First-principles data

* PbTi₂SiO₆ in No. 123: MACE-MPA-0 (machine-learned potential) mean atomic volume 12 Å³/atom
* ordered CrAl₀.₅Ga₀.₅O₃ in No. 146: PET-OMat-S (machine-learned potential) (remark: not the ground state) lowest zone-center optical phonon frequency (negative if imaginary) 198.9 cm-1
* WCrO₆ in No. 6: PBE+D3(BJ) ΔHf -1.8 eV per atom
* TiTaCo₆ in No. 123, uniaxial ε_[100] = +3.6%, ε⊥ = 0: EAM (force field) total energy per atom referenced to zero strain 11.12 meV atom⁻¹, longitudinal stress in uniaxial tension (+) or compression (−) 7.604 GPa
* Heusler Ni₂MgIn: PET-OMat-S (machine-learned potential) mean atomic volume 15 Å³/atom
* LuSbAs in No. 5: vdW-DF-cx (remark: doubtful: it includes the strain energy of another functional's geometry) ΔHf -0.7 eV per atom
* CaRh2 in Fd-3m, at 5 GPa: DFT (PBEsol) electronic DOS in a window of about ±0.2 eV centered on the Fermi energy 1.017 states/eV per atom
* rock-salt LaP in No. 225, under biaxial strain of +3% in the (001) plane: DFT (PBEsol) ρ 5.015 g/cc, mean nearest-neighbour distance 2.964 angstrom, minimum distance from La to its nearest neighbors 2.964 angstrom, longest La bond length in the first coordination shell 3.080 angstrom, relative change in the (001) interplanar spacing -0.867 % [experimental value: unstrained LaP (Fm-3m): density = 5.22 g/cm³]
* MnZnS₂ in No. 8, under biaxial strain of +0.5% in the (001) plane: PET-OMat-S (machine-learned potential) Γ-point frequency of the computational cell's topmost phonon branch 306.0 cm-1, total energy per atom referenced to zero strain 0.384 meV atom⁻¹, average in-plane stress (tensile positive) 0.579 GPa
* ordered In₀.₂₅Ga₀.₇₅N in No. 115, under biaxial strain of +2.4% in the (001) plane: GFN1-xTB (tight binding) lowest zone-center optical phonon frequency (negative if imaginary) 79.53 cm-1
* ordered Al₀.₅In₀.₅N in No. 6, Pm site ordering, fraction of unlike pairs = 44%: PET-OMAD-S (machine-learned potential) ΔHf -0.5 eV per atom
* ordered NiGe₀.₂₅Si₀.₇₅ in No. 6, under biaxial strain of +0.8% in the (001) plane: MACE-MPA-0 (machine-learned potential) mean atomic volume 13 Å³/atom
* Au in No. 225: RPBE c44 22.18 GPa, Hill-averaged Poisson ratio 0.437, longitudinal acoustic velocity (polycrystalline average) 2.835 km/s, transverse sound velocity vt of the polycrystalline aggregate 0.947 km/s, ΘD (elastic) 121.3 K [experimental value: C44 = 42 GPa (cubic, single crystal, 296.5 K), Poisson's ratio = 0.42 (fcc), longitudinal speed of sound = 3240 m/s, or 3.24 km/s (293 K, hard-drawn), transverse speed of sound = 1.2 km/s (polycrystal, 295 K), Debye temperature = 178 K (fcc, 298 K, calorimetric)]
* NaInI₄ in No. 156: PBE+D3(BJ) (remark: without LO-TO splitting) highest-frequency Γ mode without LO–TO splitting 157 cm-1
* cubic SrSnO₃ in No. 221: r2SCAN meta-GGA calculated band-gap energy 2.3 eV [experimental value: SrSnO3 (perovskite, Pnma): optical gap = 4.06 eV]
* GaNO₄ in No. 82: HSE06@PBE calculated band-gap energy 6.3 eV
* ordered W₀.₇₅Mo₀.₂₅Se₂ in No. 25: vdW-DF calculated minimum direct band gap 1.177 eV
* Y₄Ti₃SnO₁₄ in No. 166, sheared by +3% between the [11̄00] and [112̄0] axes: PET-MAD-S 1.6 (machine-learned potential) total energy per atom referenced to zero strain 3.679 meV atom⁻¹, shear stress component 3.289 GPa
* BiS₂ in No. 12, uniaxial ε_[100] = +1.6%, ε⊥ = 0: DFT (PBE) calculated minimum direct band gap 1.183 eV
* TiSSe, 2D sheet, lattice fixed to that of SnSSe: HSE06 hybrid DFT (remark: doubtful) conduction band minimum below the vacuum level 5.3 eV
* YScInN₃ in No. 44: DFT (PBEsol) G_Hill 105.7 GPa, Hill Young's modulus EH 265.6 GPa, Hill-averaged Poisson ratio 0.257, longitudinal acoustic velocity (polycrystalline average) 7.144 km/s, transverse sound velocity vt of the polycrystalline aggregate 4.087 km/s
* ordered Cd₁.₅Zn₁.₅CTe in No. 35, under biaxial strain of +2.4% in the (001) plane: DFT (PBE) a 7.408 angstrom, cell length b 8.526 angstrom, c 6.756 angstrom, ρ 6.325 g/cc, mean nearest-neighbour distance 2.340 angstrom, minimum distance from Te to its nearest neighbors 2.843 angstrom
* ordered Hf₀.₅Ti₀.₅MoSi₂ in No. 6: DFT (PBEsol) (remark: doubtful) electronic DOS in a window of about ±0.2 eV centered on the Fermi energy 0.340 states/eV per atom
* SiC in No. 25, under biaxial strain of +3% in the (100) plane: SevenNet-0 (machine-learned potential) (remark: doubtful: it relaxed to a cell whose proportions differ from the given one's by over 8%) total energy per atom referenced to zero strain 16.83 meV atom⁻¹, average in-plane stress (tensile positive) 8.280 GPa